DFT results

| Formula | Space group | System | Functional | Remark | Result | expt. |
|---|---|---|---|---|---|---|
| NiAs-type PtSn | - | - | MS2 | - | lattice constant a 4.153 Å; cell length c 5.433 Å | a = 4.111, c = 5.446 Å (niggliite) |
| potassium trihydrogen selenite | Pbcn, #60 | - | vdW-DF2 | - | lattice constant a 16.272 Å; unit cell dimension b 6.391 Å; cell length c 6.500 Å | - |
| zinc telluride | F4̄3m, #216 | - | HSE06 | - | maximum phonon frequency at Γ with the non-analytical term correction 204 cm^-1; Γ-point LO phonon wavenumber 204 cm^-1 | zone-centre LO phonon 25.5 meV (300 K) |
| CdSb-type zinc monoantimonide | - | - | HSE06+D3 | - | lattice constant a 6.087 Å; unit cell dimension b 7.641 Å; cell length c 8.000 Å | a = 6.205, b = 7.746, c = 8.103 Å (orthorhombic ZnSb, 300 K, powder XRD, on the paper's own axes) |
| spinel cadmium chromium selenide | Fd3̄m, #227 | - | r²SCAN+D3 | D3 may have made this false | V/N 22.1 Å³/atom | volume 22.12 Å³/atom (diffraction) |
| Cu2Sb | P4/nmm | - | optB88-vdW | - | ΔEf 0.05 eV per atom | formation enthalpy -2.75 kcal/mol, or -0.0398 eV/atom |
| RbCuZrS₃ | Cmcm, #63 | - | LDA | - | V/N 21.0 Å³/atom | - |
| heptachromium tricarbide | Pnma, #62 | - | optB86b-vdW | - | spin moment of chromium 0.00 μ_B | - |
| antifluorite magnesium germanide | - | - | rVV10 | - | G_iso 41.3 GPa; isotropic Young's modulus 96.7 GPa; Poisson coefficient ν in the isotropic approximation 0.169; c11 104 GPa; c12 20.9 GPa; c13 20.9 GPa | shear modulus 46.8 GPa (Voigt average from measured stiffnesses), C11 117.9 GPa, C12 23 GPa (single crystal, 298 K, adiabatic) |
| GdIn₃ | Pm3̄m, #221 | - | r²SCAN+rVV10 | - | ΔEf -0.55 eV per atom | - |
| BaLa₂In₂S₇ | Pbam, #55 | r2SCAN-optimized structure | PBE0 | - | computed E_gap 2.91 eV | - |
| EuIn₂As₂ | P6₃/mmc, #194 | - | r²SCAN+D4 | - | P-wave velocity 3.86 km s⁻¹; transverse sound velocity 2.24 km s⁻¹; Debye temperature (ΘD) 245 K | - |
| Co2VGa | Fm-3m | - | BLYP | - | V/N 12.4 Å³/atom | volume 12.08 Å³/atom (diffraction) |
| CsCl-type cesium auride | Pm3̄m, #221 | - | r2SCAN | - | crystal cohesive energy 2.41 eV per atom | - |
| alpha-quartz-type gallium arsenate | - | - | r²SCAN0 | - | V/N 13.7 Å³/atom | volume 13.61 Å³/atom (173 K, diffraction) |
| Ba₃Ta₂Se₉ | P2₁/c, #14 | - | r²SCAN+D4 | - | lattice constant a 7.390 Å; unit cell dimension b 12.464 Å; cell length c 17.665 Å; β angle 97.30 deg | a = 7.358, b = 12.374, c = 17.593 Å (monoclinic Ba3TM2Se9 type, 273 K, single-crystal XRD, on the paper's own axes) |